Computed values

HfMoCP (space group P3m1)
functional: PET-OMAD-S (machine-learned potential)
atomic volume: 13.4 A^3/atom

Cr3Si-type Nb3Sb
functional: r²SCAN
atomic volume: 18.4 A^3/atom
measured: volume 18.19 Å³/atom (diffraction)

pyrite-type nickel diphosphide
functional: PET-OMAD-S (machine-learned potential)
atomic volume: 13.1 A^3/atom
measured: NiP2 (C2/c): volume 14.50 Å³/atom (diffraction)

CaZn2Sb2 (space group P-3m1), external pressure of 0.5 GPa
functional: SevenNet-0 (machine-learned potential)
atomic volume: 26.0 A^3/atom
measured: CaZn2Sb2 (P-3m1) at ambient pressure: volume 25.50 Å³/atom (diffraction)

B1 sodium hydride, external pressure of 12 GPa
functional: PBE
atomic volume: 10.5 A^3/atom
measured: NaH (Fm-3m) at ambient pressure: volume 14.53 Å³/atom (diffraction)

delafossite copper(I) gallium oxide, external pressure of 20 GPa
functional: PET-OMAD-S (machine-learned potential)
atomic volume: 9.8 A^3/atom
measured: CuGaO2 (R-3m) at ambient pressure: volume 11.32 Å³/atom (diffraction)

cubic tripotassium antimonide
functional: LDA
atomic volume: 34.1 A^3/atom
measured: volume 38.29 Å³/atom (diffraction)

Hf3CN2 (space group P-3m1)
functional: PET-MAD-S 1.6 (machine-learned potential)
atomic volume: 12.0 A^3/atom

LaAuGe (space group P63mc), external pressure of 0.5 GPa
functional: r²SCAN
atomic volume: 23.8 A^3/atom
measured: LaAuGe (P63mc) at ambient pressure: volume 23.45 Å³/atom (diffraction)

ordered Sb0.5PAs0.5Al (space group P3m1)
functional: PET-MAD-S 1.6 (machine-learned potential)
atomic volume: 24.5 A^3/atom

rutile tin(IV) oxide
functional: PBEsol+D3(BJ)
atomic volume: 12.4 A^3/atom
measured: volume 11.92 Å³/atom (diffraction)

germanium oxide (GeO2) (space group I41/amd)
functional: LDA
atomic volume: 10.2 A^3/atom
measured: GeO2 (P42/mnm): volume 9.22 Å³/atom (diffraction)

NiAl (space group R-3m)
functional: PBEsol
atomic volume: 12.6 A^3/atom
measured: NiAl (Pm-3m): volume 11.96 Å³/atom (diffraction)

CaF2 (space group Fm-3m)
functional: LDA
atomic volume: 12.7 A^3/atom
measured: volume 13.59 Å³/atom (diffraction)

tetragonal zirconium(II) hydride
functional: LAK
atomic volume: 9.5 A^3/atom
measured: volume 9.13 Å³/atom (diffraction)

ordered In0.5Al0.5N (space group R3m)
functional: PBEsol
atomic volume: 12.9 A^3/atom

defect chalcopyrite cadmium selenogallate
functional: LDA
atomic volume: 24.4 A^3/atom
measured: volume 25.28 Å³/atom (diffraction)

germanium carbide (GeC) (space group R-3m)
functional: PBEsol
atomic volume: 12.2 A^3/atom

AgBiTe2 (space group R-3m)
functional: PET-OMat-S (machine-learned potential)
atomic volume: 29.9 A^3/atom
measured: AgBiTe2 (P-3m1): volume 29.89 Å³/atom (diffraction)

moissanite-6H (carborundum)
functional: PET-OMat-S (machine-learned potential)
atomic volume: 10.5 A^3/atom
measured: volume 10.36 Å³/atom (6-layer polytype, diffraction)

CaAl2Ge2 (space group P-3m1)
functional: optB88-vdW
atomic volume: 21.7 A^3/atom
measured: volume 21.68 Å³/atom (293 K, diffraction)

half-Heusler lithium zinc arsenide, external pressure of 16 GPa
functional: PBEsol+U
atomic volume: 14.0 A^3/atom

zinc-blende CdTe (space group F-43m), at 4 GPa
functional: PBEsol
atomic volume: 31.6 A^3/atom
measured: CdTe (F-43m) at ambient pressure: volume 34.01 Å³/atom (diffraction)

matlockite-type SrFBr (space group P4/nmm)
functional: PET-OMAD-S (machine-learned potential)
atomic volume: 21.2 A^3/atom